DFT results

* In2SnTeO8 [Cmmm]: hybrid DFT (HSE06) (remark: without LO-TO splitting) highest optical phonon frequency at Γ 777 cm⁻¹
* NiSi2 [Fm-3m], -0.75% biaxial strain in the (110) plane: DFT (r2SCAN) (remark: without LO-TO splitting) highest optical phonon frequency at Γ 346 cm⁻¹
* GeSe [R-3m]: r2SCAN+rVV10 (remark: without LO-TO splitting) highest optical phonon frequency at Γ 258 cm⁻¹; vs experiment: GeSe (gamma, hexagonal layered, P63mc): highest zone-centre phonon = 269 cm⁻¹ (Raman spectroscopy)
* BaSr3Pd [Pm-3m]: DFT (r2SCAN) (remark: without LO-TO splitting) highest optical phonon frequency at Γ 128 cm⁻¹